DFT results

With SevenNet-0 (machine-learned potential), we obtain for AlB2N3 (I-4m2) (+2.25% biaxial strain in the (110) plane) an energy relative to the unstrained structure of 10.42 meV atom⁻¹ and an avg. in-plane stress (+ = tension) of 9.896 GPa.
Calculations on TiMo3B4 (Pmm2) with HSE06 hybrid DFT (remark: without LO-TO splitting) yield a highest phonon wavenumber at q = 0 (without LO–TO splitting) of 697 1/cm.
Calculations on SnHfO4 (Cmmm, No. 65) (-3% biaxial strain parallel to (001)) with r2SCAN meta-GGA yield a theoretical E_gap of 3.3 eV.
With HSE06 hybrid DFT, we obtain for Cd2MgSe3 (Cmc21, No. 36) (-2% biaxial strain parallel to (001)) a d_max from Cd to its first coordination shell of 2.654 Å and a strain perpendicular to the (001) plane of 1.716 %.
With DFT (PBEsol), we obtain for CuPdLa2 (P4/mmm, No. 123) (remark: without LO-TO splitting) a highest phonon wavenumber at q = 0 (without LO–TO splitting) of 112 1/cm.
With DFT (PBEsol), we obtain for InNiRhMg (F-43m, No. 216) an average volume per atom of 15 Å3/atom.
Calculations on RhIr3Ti2Ta2 (Fmmm, No. 69) with HLE17 yield a D(E) averaged from about 0.2 eV below to about 0.2 eV above EF of 1.131 states/eV per atom.
Calculations on V4W2C5Si (P3m1, No. 156) with AM05 (remark: doubtful: it includes the strain energy of another functional's geometry) yield a ΔEf of -0.2 eV atom⁻¹.
With r2SCAN meta-GGA, we obtain for Ru6Hf2C (Fm-3m, No. 225) a dimensionless electron–phonon coupling λel-ph of 0.491 and an electron MFP at room temperature of 6.120 nm.
With r2SCAN meta-GGA, we obtain for AgSnSb (F-43m) a lattice parameter a of 6.809 Å, a density ρ of 7.329 g/cc, an average distance from each atom to its closest neighbor of 2.948 Å, a shortest Sb–neighbor distance in the first coordination shell of 2.948 Å and a d_max from Sb to its first coordination shell of 2.948 Å.
Calculations on InSbO3 (R3m, No. 160) (under 1.5 GPa) with DFT-LDA yield a theoretical E_gap of 3.3 eV.
With DFT (PBEsol), we obtain for MnBa2H7 (Cm, No. 8) an average nearest-neighbor distance at the 7-coordinate Mn site of 1.623 Å.
With r²SCAN+SOC, we obtain for kagome iron monogermanide a D(E) averaged from about 0.2 eV below to about 0.2 eV above EF of 0.513 states/eV per atom, a largest local magnetic moment (spin contribution) of 2.398 Bohr magnetons and a maximum absolute local orbital moment of 0.048 Bohr magnetons. In experiments on it, the ordered moment is 1.67 μB (hexagonal, for Fe, 4.2 K).
Calculations on Nb3Ta2CN4 (P3m1, No. 156) with MACE-MPA-0 (machine-learned potential) yield a frequency of the lowest Γ-point optical mode (negative values denote imaginary frequencies) of 67.93 1/cm.
Calculations on RbCsNa2SeS (Imm2) with r2SCAN meta-GGA yield a frequency of the lowest Γ-point optical mode (negative values denote imaginary frequencies) of 46.16 1/cm, a mean electronic dielectric constant ε∞ of 3.542 and a directionally averaged long-wavelength refractive index of 1.882.
With PET-OMAD-S+D3(BJ) (machine-learned potential), we obtain for ordered In0.8Ga0.2As (Imm2, No. 44) (remark: without LO-TO splitting) a highest phonon wavenumber at q = 0 (without LO–TO splitting) of 250 1/cm. Experiment gives In0.8Ga0.2As (alloy, F-43m) a highest zone-centre phonon of 250 cm⁻¹ (far-infrared reflectivity).
Calculations on 2H-carborundum (+1.6% uniaxial deformation along [1-100]) with DFT (PBEsol) yield a frequency of the lowest Γ-point optical mode (negative values denote imaginary frequencies) of 252.1 1/cm, a directionally averaged lattice thermal conductivity κL at room temperature of 442.1 W/m-K, a lattice thermal conductivity perpendicular to the c axis at room temperature of 463.8 W/m-K and an isotopically pure lattice thermal conductivity κ_pure at room temperature, averaged over x, y and z of 496.4 W/m-K. In the lab, unstrained SiC (4H, P63mc) shows a thermal conductivity of 4.9 W/(cm K) (298 K, high purity). In the lab, unstrained SiC (6H, P63mc) shows a thermal conductivity of 4.9 W/(cm K) (in the basal plane, 298 K).
Calculations on Pb4Mg3S7 (R-3m, No. 166) (ε = +2.25% along [0001], all other strain components zero) with r2SCAN meta-GGA (remark: without LO-TO splitting) yield a highest phonon wavenumber at q = 0 (without LO–TO splitting) of 327 1/cm.
Calculations on Ag2CuC3N3S3 (Cm, No. 8) with CAM-B3LYP yield a theoretical E_gap of 6.0 eV.
Calculations on Ni2TiSi2 (I4/mmm, No. 139) with optB86b-vdW yield a ΔEf of -0.6 eV atom⁻¹.
With DFT (PBEsol), we obtain for ordered Ti0.5Zr0.5 (I4/mmm, No. 139) a theoretical E_gap of 0.0 eV.
Calculations on Zr3B4 (Immm) (on the lattice of Ti3B4) with DFT-LDA yield a D(E) averaged from about 0.2 eV below to about 0.2 eV above EF of 0.399 states/eV per atom.
With HSE06 hybrid DFT, we obtain for Bi2InSbSe6 (Pm) a density ρ of 6.303 g/cc, an average distance from each atom to its closest neighbor of 2.786 Å, a lattice parameter a of 7.046 Å, a lattice parameter b of 4.054 Å, a c-axis length of 10.58 Å and a lattice angle β of the conventional cell of 100.4 degrees.
Calculations on AlAgGeSe2S2 (C2, No. 5) with TM yield an electron effective mass m* of 0.60 mₑ.